Calculated properties

crystal; symmetry; functional; remark; result; experimental value
AlCrO4H2; P-3m1; DFT (r2SCAN); -; "maximum atomic magnetic moment μ_max 2.37 μ_B; Js 0.00 T; lowest energy among non-FM spin configurations, referenced to FM -52 meV per magnetic atom"; -
rhombohedral RuNa₂SbO₆; R-3, no. 148; DFT (r2SCAN); -; "maximum atomic magnetic moment μ_max 1.40 μ_B; Js 0.00 T; lowest energy among non-FM spin configurations, referenced to FM -230 meV per magnetic atom"; -
orthorhombic CuLiRb₂Cl₆; Pnnm, no. 58; r²SCAN+rVV10; -; "maximum atomic magnetic moment μ_max 0.81 μ_B; Js 0.00 T; lowest energy among non-FM spin configurations, referenced to FM -16 meV per magnetic atom"; -
tetragonal Cu₄MnLi₄P; P4/n, no. 85; DFT (r2SCAN); -; "maximum atomic magnetic moment μ_max 3.97 μ_B; Js 0.38 T; modulus of the electron spin polarization P(EF) 24 %; lowest energy among non-FM spin configurations, referenced to FM 14 meV per magnetic atom"; -
monoclinic PtOsNp; Cm, no. 8; DFT (PBE); -; "maximum atomic magnetic moment μ_max 3.67 μ_B; lowest energy among non-FM spin configurations, referenced to FM 14 meV per magnetic atom"; -
monoclinic Mn₃CrB₄; Pm, no. 6; DFT (PBE); -; "maximum atomic magnetic moment μ_max 1.77 μ_B; Js 1.04 T; modulus of the electron spin polarization P(EF) 38 %; lowest energy among non-FM spin configurations, referenced to FM 34 meV per magnetic atom"; -
rhombohedral MgTh₂EuP₄; R-3m, no. 166; DFT (r2SCAN); the magnetic order is undecided; "maximum atomic magnetic moment μ_max 6.68 μ_B; Js 0.00 T; modulus of the electron spin polarization P(EF) 0.0 %; lowest energy among non-FM spin configurations, referenced to FM -2 meV per magnetic atom"; -
cubic dichromium pentoxide (Cr₂O₅); I2₁3, no. 199; r²SCAN+U; -; "maximum atomic magnetic moment μ_max 0.84 μ_B; Js 0.12 T; modulus of the electron spin polarization P(EF) 100 %; lowest energy among non-FM spin configurations, referenced to FM 39 meV per magnetic atom"; -
tetragonal AuHo₂; I4/mmm, no. 139; DFT (r2SCAN); "4f moments left out; the magnetic order is undecided"; "maximum atomic magnetic moment μ_max 0.21 μ_B; Js 0.00 T; modulus of the electron spin polarization P(EF) 0.0 %; lowest energy among non-FM spin configurations, referenced to FM -4 meV per magnetic atom"; -
monoclinic FeBaLiSe₃; C2/m, no. 12; r²SCAN+rVV10; -; "maximum atomic magnetic moment μ_max 3.38 μ_B; Js 0.00 T; lowest energy among non-FM spin configurations, referenced to FM -240.6 meV per magnetic atom"; -
rhombohedral GaCo₂Mn₂; R-3m, no. 166; DFT (r2SCAN); -; "maximum atomic magnetic moment μ_max 3.32 μ_B; Js 0.00 T; modulus of the electron spin polarization P(EF) 0.0 %; lowest energy among non-FM spin configurations, referenced to FM -10 meV per magnetic atom"; -
tetragonal MnB₂O₄; I-4, no. 82; r²SCAN+U; -; "maximum atomic magnetic moment μ_max 4.18 μ_B; Js 0.00 T"; -
AgBaGdTe3; Cmcm; DFT (r2SCAN); -; "maximum atomic magnetic moment μ_max 7.02 μ_B; Js 0.00 T; lowest energy among non-FM spin configurations, referenced to FM 0.0 meV per magnetic atom"; -
orthorhombic cobaltosic oxide (Co₃O₄); I222, no. 23; r²SCAN+U; -; "maximum atomic magnetic moment μ_max 2.72 μ_B; Js 0.00 T"; Co3O4 (normal spinel, Fd-3m): ordered moment 3.02 μB (for Co)
Li4MnFe3O8; C2/m; r²SCAN+U; -; "maximum atomic magnetic moment μ_max 3.98 μ_B; Js 0.00 T; lowest energy among non-FM spin configurations, referenced to FM -21 meV per magnetic atom"; -
Cs3Mo6Se7; Amm2; DFT (r2SCAN); -; "maximum atomic magnetic moment μ_max 0.41 μ_B; Js 0.01 T; modulus of the electron spin polarization P(EF) 88 %"; -
triclinic MoO₃H₃; P1, no. 1; DFT (PBE); -; "maximum atomic magnetic moment μ_max 0.61 μ_B; Js 0.00 T; lowest energy among non-FM spin configurations, referenced to FM -756 meV per magnetic atom"; -
tetragonal Tc₂TiBa₃O₉; P4/mmm, no. 123; DFT (r2SCAN); -; "maximum atomic magnetic moment μ_max 1.48 μ_B; Js 0.00 T; lowest energy among non-FM spin configurations, referenced to FM -401 meV per magnetic atom"; -
orthorhombic Co₂Fe₂TiSc; Imm2, no. 44; DFT (PBE); -; "maximum atomic magnetic moment μ_max 1.95 μ_B; Js 0.66 T; modulus of the electron spin polarization P(EF) 39 %; lowest energy among non-FM spin configurations, referenced to FM 55 meV per magnetic atom"; -
CrMoCl6; P-31m; DFT (PBE); -; "maximum atomic magnetic moment μ_max 2.40 μ_B; Js 0.00 T; lowest energy among non-FM spin configurations, referenced to FM -149 meV per magnetic atom"; -
orthorhombic CoV₂H₆; Immm, no. 71; DFT (r2SCAN); -; "maximum atomic magnetic moment μ_max 1.32 μ_B; Js 0.00 T; modulus of the electron spin polarization P(EF) 0.0 %"; -
triclinic Na₂GeRuO₆; P1, no. 1; DFT (r2SCAN); -; "maximum atomic magnetic moment μ_max 0.94 μ_B; Js 0.00 T; lowest energy among non-FM spin configurations, referenced to FM -13 meV per magnetic atom"; -
cubic IrCoMnSi; F-43m, no. 216; DFT (r2SCAN); -; "maximum atomic magnetic moment μ_max 3.42 μ_B; Js 1.18 T; modulus of the electron spin polarization P(EF) 100 %; lowest energy among non-FM spin configurations, referenced to FM 205.9 meV per magnetic atom"; -
orthorhombic indium manganite (MnInO₃); Pnma, no. 62; DFT (PBE); -; "maximum atomic magnetic moment μ_max 3.29 μ_B; Js 0.84 T; modulus of the electron spin polarization P(EF) 92 %; lowest energy among non-FM spin configurations, referenced to FM 5 meV per magnetic atom"; MnInO3 (hexagonal manganite, P63cm): ordered moment 3.25 μB (for Mn, 1.5 K, neutron powder diffraction)